| Formula | Symmetry | Case | measured | Method | Remark | Result |
|---|---|---|---|---|---|---|
| AlB2N3 | Cmcm | at 8 GPa | - | HSE06@PBE | - | calculated band gap 3.77 eV |
| rutile germanium(IV) oxide | - | +1.6% uniaxial deformation along [100], cell otherwise fixed | unstrained GeO2 (P42/mnm): electronic permittivity = 4.1 (in the basal plane); unstrained GeO2 (tetragonal, rutile, P42/mnm): refractive index = 2.05 | DFT (PBEsol) | - | wavenumber of the lowest-lying optical phonon at the Brillouin zone centre (negative if imaginary) 158.7 cm-1; average high-frequency dielectric constant 4.481; zero-frequency electronic refractive index (directional average) 2.117 |
| ordered WS$_{1.75}$Se$_{0.25}$ | P3m1 | - | - | GFN1-xTB (tight binding) | doubtful: it relaxed to a cell whose proportions differ from the given one's by over 8% | volume 17.2 Å^3/atom |
| B2 NiGa | Pm$\bar{3}$m | - | - | DFT (PBE) | - | near-Fermi-level density of states (DOS, window half-width ≈ 0.2 eV) 0.449 states/eV per atom; ⟨v$_F$⟩ 6.794 10⁵ m/s |
| HfTi$_5$N$_6$ | P$\bar{3}$1m | - | - | MACE-MPA-0 (machine-learned potential) | without LO-TO splitting | highest phonon wavenumber at q = 0 (without LO–TO splitting) 568 cm-1 |
| AgAu | R$\bar{3}$m | - | - | EAM (force field) | - | volume 16.8 Å^3/atom |
| In$_8$PAs$_6$Sb | Pmm2 | - | - | DFT (PBEsol) | - | E$_{form}$ -0.17 eV per atom |
| VMoGe$_2$Si$_2$ | F222 | - | - | PET-OMat-S (machine-learned potential) | - | bulk modulus 163 GPa |
| CdCl2 | R-3m | +4.5% biaxial strain in the (0001) plane | unstrained CdCl2 (R-3m): volume = 24.94 Å³/atom (diffraction) | DFT-LDA | - | volume 24.1 Å^3/atom |
| aluminum(III) oxide (Al$_2$O$_3$) | R3m | (0001) biaxial strain, ε = +0.75% | unstrained Al2O3 (R-3c): volume = 8.47 Å³/atom (300 K, diffraction) | DFT (PBEsol) | - | volume 9.2 Å^3/atom |
| InGa$_2$PAs$_2$ | I$\bar{4}$m2 | - | - | DFT-LDA | - | C13 53.76 GPa; C33 112.2 GPa; C44 50.43 GPa; VRH Poisson's ratio 0.266; empirical Vickers hardness estimate 6.072 GPa; longitudinal wave velocity of the polycrystalline aggregate 4.908 km/s |
| ZrTiH2 | Pmmm | -1% biaxial strain in the (010) plane | - | DFT (PBEsol) | - | near-Fermi-level density of states (DOS, window half-width ≈ 0.2 eV) 0.583 states/eV per atom; ⟨v$_F$⟩ 2.900 10⁵ m/s; strain energy 1.788 meV atom⁻¹; half-trace of the in-plane stress tensor (compression negative) -2.271 GPa |